Calculated properties

formula; space group; case; functional; remark; result; lab value
Ca2Ti2SnSiO10; C2, #5; ε_biax = +2.25% in the (010) plane; PBEsol; without LO-TO splitting; highest zone-center phonon frequency 898 cm-1; -
D019 Fe3Sn; P63/mmc, #194; -; r2SCAN; -; volume 14.2 Å³/atom; volume 13.98 Å³/atom (diffraction)
In3AlAs2Sb2; P3m1, #156; -; PBEsol; -; volume 29.9 Å³/atom; -
LaZnSi; I41md; -; PBEsol; -; bulk modulus 83 GPa; -
Fr4ZnP2; R-3m, #166; -; PBEsol; -; formation energy -0.31 eV/atom; -
InBSb2; Pmm2, #25; -; HSE06; -; calculated band gap 0.00 eV; -
Pt5Ag; Cmmm; -; PBEsol; -; elastic Debye temperature 265.9 K; -
BaSiP2O8; C2/m; -2% uniaxial strain along [010]; B3LYP; -; calculated band gap 7.67 eV; -